Calculated properties

Compound & Symmetry & experimental value & Theory & Volume [Å³ per atom] \\
\hline
LiRh2AgBi2 & P-3m1 & - & PBE & 18.9 \\
tetragonal SrNbO$_2$N & P4mm, no. 99 & - & r2SCAN & 14.0 \\
Nowotny–Juza LiZnAs & - & - & r2SCAN & 17.1 \\
ThOs & Pm-3m & - & r²SCAN+rVV10 & 22.4 \\
monoclinic potassium copper gold sulfide (KCuAu$_2$S$_2$) & P2/c, no. 13 & - & r2SCAN & 25.4 \\
trigonal titanium molybdenum sulfide (Ti$_2$Mo$_3$S$_{10}$) & P3m1, no. 156 & - & r2SCAN & 19.3 \\
monoclinic Sr(SCN)$_2$ & C2/c, no. 15 & volume = 19.12 Å³/atom (diffraction) & r2SCAN & 19.2 \\
orthorhombic YSeS & Immm, no. 71 & - & r²SCAN+rVV10 & 23.6 \\
cubic Ge & Fm$\bar{3}$m, no. 225 & Ge (Fd-3m): volume = 22.64 Å³/atom (298 K, diffraction) & r2SCAN & 19.0 \\
trigonal technetium aluminum germanide (Tc$_2$Al$_2$Ge) & P$\bar{3}$m1, no. 164 & - & r2SCAN & 16.2 \\
orthorhombic PtSiO$_4$ & Cmcm, no. 63 & - & PBE & 11.2 \\
hexagonal Sr$_3$Hf$_3$O$_6$(BO$_3$)$_2$ & P$\bar{6}$2m, no. 189 & - & r2SCAN & 13.5 \\
rhombohedral intermetallic Cu$_2$Au$_2$Sn$_5$ & R3m, no. 160 & - & r²SCAN+rVV10 & 21.2 \\
tetragonal lanthanum osmium germanide (LaOs$_2$Ge$_2$) & I4/mmm, no. 139 & - & r²SCAN+rVV10 & 18.7 \\
hexagonal intermetallic TiPtAl & P6$_3$/mmc, no. 194 & - & r2SCAN & 15.3 \\
tetragonal barium calcium tungsten oxide (Ba$_2$CaWO$_6$) & I4/m, no. 87 & volume = 14.76 Å³/atom (diffraction) & r2SCAN & 14.8 \\
orthorhombic sodium beryllium selenide (Na$_2$BeSe$_2$) & Ibam, no. 72 & - & r²SCAN+rVV10 & 20.7 \\
ScZnAl & Imma & - & r2SCAN & 17.2 \\
tetragonal NaBF$_4$ & I$\bar{4}$2m, no. 121 & NaBF4 (Cmcm): volume = 12.11 Å³/atom (diffraction) & r2SCAN & 11.5 \\
monoclinic lutetium rhodium iodide (Lu$_4$RhI$_5$) & C2/m, no. 12 & - & r²SCAN+rVV10 & 32.1 \\
trigonal chromium oxide (CrO$_3$) & P3$_1$21, no. 152 & CrO3 (Ama2): volume = 14.71 Å³/atom (diffraction) & r²SCAN+rVV10 & 13.7 \\
hexagonal Hf$_2$GeP & P6$_3$/mmc, no. 194 & - & r2SCAN & 19.1 \\
tetragonal AgSrTeF & P4/nmm, no. 129 & - & r²SCAN+rVV10 & 22.3 \\
orthorhombic lead phosphide (PbP) & Pmma, no. 51 & - & r2SCAN & 29.6 \\